Computed values

## Co2Si-type Ni₂Ge
r2SCAN results
volume per atom: 11.6 Å^3/atom

## LiBeP in F-43m, No. 216
HSE06 results
volume per atom: 12.7 Å^3/atom
experiment: LiBeP (P4/nmm): volume 13.15 Å³/atom (diffraction)

## C2H12B10 in C2/m
r²SCAN+rVV10 results
volume per atom: 9.1 Å^3/atom

## MgGa₂Ge₂O₈ in Cmce, No. 64
HSE06 results
volume per atom: 10.4 Å^3/atom

## Fe2RhPd in I4/mmm
r2SCAN results
volume per atom: 13.6 Å^3/atom

## Ba₂AcN₂Cl in Cm, No. 8
r²SCAN+rVV10 results
volume per atom: 24.9 Å^3/atom

## CsMg₂InF₆ in Fm-3m, No. 225
r²SCAN+rVV10 results
volume per atom: 13.9 Å^3/atom

## Pb3CdO4 in P63/m
r2SCAN results
volume per atom: 22.7 Å^3/atom

## AgHg₂AsI₂ in I-42d, No. 122
r²SCAN+rVV10 results
volume per atom: 32.5 Å^3/atom

## Na2Mo2O7 in Cmce
r²SCAN+rVV10 results
volume per atom: 13.9 Å^3/atom

## AgGe₂As₃ in Cmc2₁, No. 36
r²SCAN+D4 results
volume per atom: 23.6 Å^3/atom

## Hf2SnC MAX phase in P63/mmc
PBEsol results
volume per atom: 16.9 Å^3/atom

## In₃Pb in Pm-3m, No. 221
r²SCAN+rVV10 results
volume per atom: 27.1 Å^3/atom

## Zr₂Te₃I in P3m1, No. 156
rev-vdW-DF2 results
volume per atom: 30.3 Å^3/atom

## Ta₃W₂NiSi₃ in Amm2, No. 38
r2SCAN results
volume per atom: 14.7 Å^3/atom

## NaTlO in C2/m, No. 12
r²SCAN+rVV10 results
volume per atom: 18.4 Å^3/atom

## Na₂LiTeF in P4/mmm, No. 123
HSE06+D3 results
volume per atom: 17.3 Å^3/atom

## V₄C₃H in R-3m, No. 166
r2SCAN results
volume per atom: 8.6 Å^3/atom

## In2NbS2 in R3m
r²SCAN+rVV10 results
volume per atom: 21.8 Å^3/atom

## CsHfF₅ in P4/mmm, No. 123
r2SCAN results
volume per atom: 21.6 Å^3/atom

## TlPbTe₂F₂ in P2₁/m, No. 11
r²SCAN+rVV10 results
volume per atom: 27.1 Å^3/atom

## D023 HfAl₃ in I4/mmm, No. 139
PBEsol results
volume per atom: 16.8 Å^3/atom

## Na₂PtH₃ in P4₂/mmc, No. 131
PBEsol results
volume per atom: 12.4 Å^3/atom

## Cs3AlGe2O7 in C2/c
r²SCAN+rVV10 results
volume per atom: 19.2 Å^3/atom
experiment: volume 19.47 Å³/atom (diffraction)

## Na3PbF6 in R3
rev-vdW-DF2 results
volume per atom: 15.2 Å^3/atom

## LiBa2AgH6 in P4/mmm
HSE06 results
volume per atom: 13.4 Å^3/atom

## Sr₅Cd₂Se₇ in C2/m, No. 12
r²SCAN+rVV10 results
volume per atom: 28.1 Å^3/atom

## Ag₂Cd₅In₄Se₁₂ in P2₁, No. 4
r²SCAN+rVV10 results
volume per atom: 28.3 Å^3/atom

## GaAlS₃ in Cc, No. 9
r²SCAN+rVV10 results
volume per atom: 21.4 Å^3/atom

## BaPb2S3 in Immm
r²SCAN+rVV10 results
volume per atom: 28.3 Å^3/atom

## Y₆PtI₁₀ in P-1, No. 2
r²SCAN+rVV10 results
volume per atom: 36.9 Å^3/atom

## Ba₂MgGe₂ in P4/mbm, No. 127
r2SCAN results
volume per atom: 31.2 Å^3/atom